According to GGA-PBEsol, tetragonal WO3 (space group P4/ncc) has a mass per unit volume of 7.069 g/cm³, a mean nearest-neighbour distance of 1.837 Å, a lattice constant a of 5.273 Å, a lattice constant c of 7.835 Å and a minimum distance from W to any other atom of 1.772 Å. As measured, WO3 (P4/ncc) has a = 5.288, c = 7.863 Å (diffraction). As measured, WO3 (P21/c) has a density of 7.16 g/cm³. According to GGA-PBE, Mn₂FeCo (space group Pmm2, no. 25) (remark: doubtful) has a mean density of states in a window of roughly ±0.2 eV centred on EF of 1.176 states/eV per atom and an average band velocity magnitude at EF of 2.697 10⁵ m/s. At the GGA-PBE level, ordered LiTa₀.₅Nb₀.₅O₃ (space group R3, no. 146) (under biaxial strain of +2.4% in the (0001) plane, other dimensions fixed) shows a strain-induced change in total energy of 8.941 meV atom⁻¹ and a half-trace of the in-plane stress tensor (compression negative) of 5.237 GPa. At the DFT-LDA level, NiAg (space group R-3m, no. 166) shows a lowest zone-centre optic mode frequency (negative when imaginary) of 114.8 cm-1. According to r²SCAN, TiGe (space group F-43m) has a calculated bandgap of 0.42 eV. At the WC level, NaNiTe2 (space group C2/c) shows a calculated bandgap of 0.00 eV. At the DFT-LDA level, In (space group I41/amd) shows a mean density of states in a window of roughly ±0.2 eV centred on EF of 0.508 states/eV per atom and an average band velocity magnitude at EF of 13.60 10⁵ m/s. At the PBE+D3(BJ) level, ordered Mo₀.₅W₀.₅PI (space group P-6m2, no. 187) (under 2 GPa pressure) shows a relative volume change of -2.599 %. At the GGA-PBE level, NiAuSn₈ (space group C222, no. 21) shows a mean density of states in a window of roughly ±0.2 eV centred on EF of 0.387 states/eV per atom. According to rev-vdW-DF2, ScGe₂GaTe₅ (space group P3m1, no. 156) (using the ScGe₂SbTe₅ cell parameters) has a mean density of states in a window of roughly ±0.2 eV centred on EF of 0.387 states/eV per atom. According to r²SCAN, ordered Mg₀.₅Zn₀.₅S₀.₅Se₀.₅ (space group P3m1, no. 156) (using the CdZnSSe cell parameters) has a hole effective mass (harmonic mean over directions) of 0.461 mₑ. At the PBE+D3(BJ) level, VSn₃S₆Se₂ (space group P2/m, no. 10) (under biaxial strain of +1.6% in the (001) plane, other dimensions fixed) shows a mean density of states in a window of roughly ±0.4 eV centred on EF of 0.376 states/eV per atom, a degree of spin polarisation around EF of 49.36 %, a max. atomic spin moment ms of 0.861 μB, a strain-induced change in total energy of 5.009 meV atom⁻¹ and a half-trace of the in-plane stress tensor (compression negative) of 2.225 GPa. At the GGA-PBE level, daubréelite (FeCr₂S₄) (under 10 GPa pressure) shows a net magnetic moment μ of 0.29 Bohr magnetons per atom. When FeCr2S4 (spinel, Fd-3m) at ambient pressure is measured, the saturation moment per atom is 0.214 μB. According to GGA-PBE, TaV₅N₆ (space group P-6m2, no. 187) has a mean density of states in a window of roughly ±0.4 eV centred on EF of 0.200 states/eV per atom. According to GGA-PBEsol, In2AsSb (space group P-4m2) (+3% biaxial strain in the (001) plane) has a lattice constant a of 4.599 Å, a lattice constant c of 6.077 Å, a mass per unit volume of 5.507 g/cm³, a mean nearest-neighbour distance of 2.729 Å, a minimum first-shell distance around Sb of 2.815 Å and a first-shell Sb bond distance (max.) of 2.815 Å. At the GGA-PBEsol level, Al5GaN6 (space group P31m) shows a S-wave velocity of the polycrystalline material of 5.586 km s⁻¹ and a θD from the mean sound velocity of 840.7 K.